{"formula": "Hf2InNb2", "sg": "P4/nmm, no. 129", "xc": "anisotropic Eliashberg theory in r²SCAN", "superconducting temperature by anisotropic Eliashberg theory in r2SCAN [K]": 9.2}
{"formula": "Mo2O11V2", "sg": "C2/m, no. 12", "case": "gap: HSE06, wavelength: 248, period: 100, width: 30, height: 150", "xc": "an index that was given by hand", "remark": "with an index that was given by hand", "wire-grid extinction ratio at 248 nm [dB]": 56.2, "wire-grid transmittance at 248 nm [%]": 41, "film's refractive index n at 248 nm": 2.80, "film's extinction coefficient k at 248 nm": 1.55}
{"formula": "BC2P", "sg": "Pna2_1, no. 33", "case": "(100) surface plane", "xc": "r²SCAN", "surface energy [J/m²]": 2.38}
{"formula": "Ni2Cr2Ge2O9", "sg": "P-3c1", "xc": "r²SCAN+U", "volume [Å³ per atom]": 9.7}
{"formula": "Tl5VO5", "sg": "P1", "xc": "DD-r²SCANH with spin-orbit coupling", "calculated band gap [eV]": 2.52}
{"formula": "RbTe2", "sg": "I4/mmm, no. 139", "xc": "r²SCAN+rVV10", "magnetic moment [μB per atom]": 0.00}
{"formula": "emplectite BiCuS2", "case": "temperature: 300", "experiment": "thermal conductivity = 0.5 W/(m K) (300 K)", "xc": "Boltzmann equation in r²SCAN+rVV10", "mean lattice thermal conductivity at 300 K by the Boltzmann equation in r2SCAN [W/(m K)]": 3.09, "lattice thermal conductivity in its worst direction at 300 K by the Boltzmann equation in r2SCAN [W/(m K)]": 1.83, "ratio of the best direction's lattice thermal conductivity to the worst's at 300 K by the Boltzmann equation in r2SCAN": 2.40, "mean width of the phonons, as a share of their frequency, at 300 K by the Boltzmann equation in r2SCAN [%]": 3.71, "share of the lattice thermal conductivity that is tunnelling between modes at 300 K by the Boltzmann equation in r2SCAN [%]": 3.37}
{"formula": "Ag2InBSe4", "sg": "I-4", "xc": "r²SCAN", "formation energy [eV per atom]": -0.33}
{"formula": "As5CaCo4GeNaTi2W2", "sg": "Pm, no. 6", "xc": "r²SCAN", "Debye mean of the sound speeds [km/s]": 3.14, "highest sound speed in any direction [km/s]": 5.56, "lowest sound speed in any direction [km/s]": 2.54, "acoustic impedance of a polycrystal [MRayl]": 36.7, "least lattice thermal conductivity at 300 K by Cahill's model [W/(m K)]": 0.81}
{"formula": "AcGaO3", "sg": "R-3c", "xc": "r²SCAN", "magnetic moment [μB per atom]": 0.00}
{"formula": "AlBe4Pt", "sg": "P-6m2, no. 187", "case": "(11-20) surface plane", "xc": "r²SCAN", "surface energy [J/m²]": 1.71}
{"formula": "AsGeTe", "sg": "Pnna, no. 52", "case": "temperature: 600, bands: hse06, carriers: electrons, doping: 19", "xc": "phonons at Γ and the response to a field (r²SCAN+rVV10)", "static permittivity, as AMSET was given it": 12.2, "polar phonon's effective energy [meV]": 12}
{"formula": "Cu3GeS4", "sg": "Pmn2_1, no. 31", "case": "(110) surface plane", "xc": "r²SCAN+rVV10", "work function [eV]": 5.64}
{"formula": "Ba2O6SbSn", "sg": "R3m, no. 160", "case": "(0001) surface plane", "xc": "r²SCAN+rVV10", "surface energy [J/m²]": 0.68}
{"formula": "ScSe6TlZr2", "sg": "R-3, no. 148", "case": "start: r²SCAN, carriers: electrons", "xc": "G0W0@r²SCAN, with spin-orbit coupling where it matters, at 300 K", "density-of-states mass of the electrons by G0W0 [mₑ]": 1.67}
{"formula": "In2Se3Sn", "sg": "P3m1, no. 156", "xc": "r²SCAN+rVV10 with independent particles and HSE06's gap", "spread of the onset of absorption between polarisations [eV]": 0.94, "electronic permittivity by independent particles": 8.82, "limiting solar efficiency of a film 500 nm thick [%]": 23.4, "absorption coefficient at 589 nm [per μm]": 5.07}